Simulation summary

monoclinic HgPdO₂ (P2₁/c) by r2SCAN+rVV10 → theoretical band gap 1.18 eV
triclinic LiGeSeS (P1̄) by HSE06 → theoretical band gap 2.36 eV
triclinic Zn₁₆GaGe₈Si₈As₃₁ (P1) by r2SCANh → theoretical band gap 0.52 eV
Ca2MnN2 (C2/m) by HSE06 → theoretical band gap 0.65 eV
orthorhombic TiNF (Pmmn) by DD-RSH-CAM → theoretical band gap 2.39 eV
trigonal PdGe₂Te₂I₂Br₂ (P3̄m1) by HSE06 → theoretical band gap 0.54 eV
orthorhombic Al₄Si₃O₁₂ (Cmcm) by r2SCANh → theoretical band gap 6.24 eV
tetragonal Be₂₄C₉N₄ (I4/m), start: r²SCAN by GW (G0W0 from r2SCAN) → theoretical band gap 2.89 eV
monoclinic Ca₂Th₃Hf₅N₁₀ (C2/m), no spin by r2SCAN → theoretical band gap 0.00 eV
cubic VCoRuGa (F4̄3m) by r2SCAN → theoretical band gap 0.00 eV
monoclinic ordered Ga₀.₇₅Al₀.₂₅N (P2₁/m) by HSEsol → theoretical band gap 3.17 eV [expt.: Ga0.75Al0.25N (alloy): optical gap 4.2 eV (film, nanostructure, 10 K, approximate absorption edge, waveguide layer in GaN quantum dot heterostructure, photoluminescence excitation)]
orthorhombic GeS by r2SCAN → theoretical band gap 1.36 eV [expt.: band gap 1.59 eV (single crystal, room-temperature absorption)]
Li2Cu2SiTe3Se (Cm) by r2SCAN → theoretical band gap 0.00 eV
triclinic K₃LiMo₃Se₅ (P1̄) by HSE06 → theoretical band gap 1.17 eV
trigonal LiRu (P3̄m1) by r2SCAN → theoretical band gap 0.00 eV
orthorhombic Fe₃AlGeSi₂ (Pmma) by r2SCAN → theoretical band gap 0.00 eV